DFT results

r²SCAN predicts that La3YC6 in R3c has a volume per atom of 16.4 A^3/atom.
r²SCAN gives tetragonal Tl4GeO4 in I41/a a volume per atom of 23.1 A^3/atom.
r²SCAN predicts that trigonal TaH2 in P-3m1 has a volume per atom of 7.7 A^3/atom.
r²SCAN+rVV10 gives monoclinic In4Mg5Li6Cl20 in C2/m a volume per atom of 21.7 A^3/atom.
r²SCAN gives tetragonal CoSr2H4 in I4/mmm a volume per atom of 14.4 A^3/atom.
r²SCAN+rVV10 gives monoclinic In2LaSrAs3 in P21/m a volume per atom of 28.6 A^3/atom.
r²SCAN predicts that cubic CdTi3N in Pm-3m has a volume per atom of 14.5 A^3/atom.
r²SCAN predicts that trigonal AuLaGeH in P-3m1 has a volume per atom of 18.3 A^3/atom.
r²SCAN gives hexagonal CaCO3 in P6322 a volume per atom of 12.4 A^3/atom. Measurements on CaCO3 (R-3c) find a volume of 12.29 Å³/atom (298 K, diffraction).
r²SCAN+rVV10 predicts that CsSbS2 in Cm has a volume per atom of 29.2 A^3/atom. Experiment gives CsSbS2 (P21/c) a volume of 32.64 Å³/atom (diffraction).
r²SCAN gives CaMg2OsH8 in P-3m1 a volume per atom of 9.6 A^3/atom.
r²SCAN gives orthorhombic BePtSi in Pnma a volume per atom of 12.6 A^3/atom.